Simulation summary

PET-MAD-S 1.6+D3(BJ) (machine-learned potential) run on tetragonal GeO2 (I-4m2) finished: volume = 16.7 Å³ per atom [measured: GeO2 (P42/mnm): volume = 9.26 Å³/atom (diffraction)]